DFT results

We ran rSCAN on hexagonal TiMn₂ (P6₃/mmc) and found that its calculated Eg is 0.0 eV.
When orthorhombic In₄P₂AsSb (Pmm2) (+0.75% uniaxial strain along [010]) is calculated with PBE+D4, the calculated Eg is 0.0 eV.
When trigonal TaWAl₁₀ (P312) (-1.2% uniaxial strain along [11-20]) is calculated with DFT-PBE, the strain-induced change in total energy is 1.389 meV atom⁻¹ and the longitudinal stress in uniaxial tension (+) or compression (−) is -2.333 GPa.
We ran DFT-PBE on tetragonal Mg₂SnTiO₆ (P4/mmm) and found that its average volume per atom is 12 Å^3/atom.
We ran Tersoff (force field) on hexagonal SiGe (P6̄m2) (remark: without LO-TO splitting) and found that its maximum zone-center phonon frequency (no LO-TO splitting) is 502 cm-1. In the lab, Si0.5Ge0.5 (diamond-type random alloy, Fd-3m) shows a highest zone-centre phonon of 490 cm⁻¹ (film, 300 K, Raman scattering).
We ran DFT-PBEsol on hexagonal CuCd₄As₃ (P6̄m2) (at 1.5 GPa) and found that its average volume per atom is 21 Å^3/atom.
We ran PET-OMat-S (machine-learned potential) on trigonal Ni₂Ge₃ (P3̄m1) and found that its ΔHf is -0.1 eV per atom.
We ran rev-vdW-DF2 on tetragonal ZnSnO₂ (P4/nmm) (at 4 GPa) and found that its cell length a is 3.907 Å, its lattice parameter c is 8.423 Å, its crystal density is 5.580 g/cm³, its mean nearest-neighbour distance is 2.121 Å, its shortest Sn–X distance (X in the first shell) is 2.249 Å and its maximum distance from Sn to its first-shell neighbors is 2.249 Å.
We ran AM05 on calcite-type VBO₃ (no spin) and found that its calculated Eg is 0.0 eV.
We ran PET-OMAD-S (machine-learned potential) on trigonal NbMoN₂ (P3̄m1) (remark: without LO-TO splitting) and found that its maximum zone-center phonon frequency (no LO-TO splitting) is 584 cm-1.
When hexagonal AlP (P6̄m2) (at 2 GPa) is calculated with rev-vdW-DF2, the crystal density is 2.920 g/cm³, the mean nearest-neighbour distance is 2.547 Å and the minimum distance from Al to any other atom is 2.547 Å. As measured, AlP (cubic, F-43m) at ambient pressure has a density of 2.4 g/cm³ (300 K).
When monoclinic Nb₄AsP₃ (C2) (-1% biaxial strain in the (001) plane) is calculated with DFT (LDA), the maximum distance from Nb to its first-shell neighbors is 2.553 Å and the strain component in the direction normal to (001) is 0.419 %.
We ran DFT-r2SCAN on monoclinic TiNb₄CN₄ (C2/m) and found that its ΔHf is -1.3 eV per atom.
When tetragonal TiNb₂MoCo₈ (P4̄m2) (-2% biaxial strain in the (100) plane) is calculated with DFT-PBE, the mean density of states in a window of roughly ±0.4 eV centred on EF is 1.544 states/eV per atom, the electron spin polarization in an energy window around EF is -10.77 %, the largest on-site spin moment is 0.522 μB, the strain-induced change in total energy is 14.03 meV atom⁻¹ and the half-trace of the in-plane stress tensor (compression negative) is -8.965 GPa.
When rhombohedral NaTiNCl (R3m) is calculated with DFT-PBEsol, the average volume per atom is 15 Å^3/atom.
We ran DFT-PBE on monoclinic SnGeTe₂ (C2/m) (+1.5% biaxial strain in the (100) plane, other dimensions held) and found that its strain-induced change in total energy is 3.412 meV atom⁻¹ and its half-trace of the in-plane stress tensor (compression negative) is 1.145 GPa.
When B2NP (Cmm2) (at 4.5 GPa) is calculated with PBE+D3(BJ) (remark: without LO-TO splitting), the maximum zone-center phonon frequency (no LO-TO splitting) is 1258 cm-1.
We ran DFT-PBEsol on Cd3MnSe4 (Pmm2) and found that its ΔHf is -0.5 eV per atom.
When a sheet of GaS is calculated with DFT-HSE06, the ionization potential is 6.8 eV.
When orthorhombic Al₃PAs₂ (Imm2) (+2% uniaxial strain along [010], other dimensions held) is calculated with PET-OMAD-S (machine-learned potential), the strain-induced change in total energy is 3.469 meV atom⁻¹ and the longitudinal stress in uniaxial tension (+) or compression (−) is 2.490 GPa.
We ran DFT (LDA) on orthorhombic SnSi₃Ge₄ (Amm2) (-3% biaxial strain in the (010) plane) and found that its average volume per atom is 22 Å^3/atom.
We ran DFT-PBEsol on orthorhombic Mn₂AuPd (Pmmm) and found that its magnetic moment is 0.0 Bohr magnetons per atom.
We ran SevenNet-0 (machine-learned potential) on MgSnZnO3 (P3m1) (remark: without LO-TO splitting) and found that its maximum zone-center phonon frequency (no LO-TO splitting) is 510 cm-1.
We ran GFN1-xTB (tight binding) on a sheet of W₂SSe₃ (+1% uniaxial strain in its plane, at right angles to a shortest lattice vector) and found that its directional harmonic mean hole mass ⟨1/mh*⟩⁻¹ is 0.778 m0, its strain-induced change in total energy is 1.010 meV atom⁻¹ and its uniaxial membrane stress (negative in compression) is 1.042 N/m.
When cubic CsRbLiInCl₆ (F4̄3m) is calculated with DFT (LDA), the electron effective mass m* is 0.47 m0.
We ran PBE+D3(BJ) on trigonal W₂Mo₂S₅Se₃ (P3m1) (-1.5% biaxial strain in the (0001) plane) and found that its cell length a is 3.150 Å, its lattice parameter c is 24.81 Å, its crystal density is 7.453 g/cm³, its mean nearest-neighbour distance is 2.438 Å, its shortest S–X distance (X in the first shell) is 2.399 Å and its maximum distance from S to its first-shell neighbors is 2.400 Å.
When tetragonal VHfCN (P4/mmm) is calculated with DFT-PBEsol (remark: doubtful), the magnetic moment is 0.0 Bohr magnetons per atom.
We ran DFT-PBE on hexagonal LuNi₄B (P6/mmm) and found that its average volume per atom is 12 Å^3/atom.
When trigonal CdZnSSe (P3m1) (-0.75% biaxial strain in the (0001) plane) is calculated with PBEsol+D3(BJ), the directional harmonic mean hole mass ⟨1/mh*⟩⁻¹ is 0.287 m0.
When tetragonal Ag₂HgSiTe₄ (I4̄2m) is calculated with DFT-PBEsol, the crystal density is 6.435 g/cm³, the mean nearest-neighbour distance is 2.634 Å, the cell length a is 6.292 Å, the lattice parameter c is 12.45 Å and the ⟨dNN⟩ (Ag site, 4-fold coordination) is 2.731 Å.
When tetragonal LuS₂ (P4/nmm) is calculated with LDA (VWN), the mean density of states in a window of roughly ±0.2 eV centred on EF is 0.142 states/eV per atom.
We ran DFT-PBEsol on SnGe2Si2 (Cm) (+0.5% biaxial strain in the (001) plane) (remark: doubtful: the gap is so narrow that the bands may be inverted) and found that its electron effective mass m* is 0.15 m0.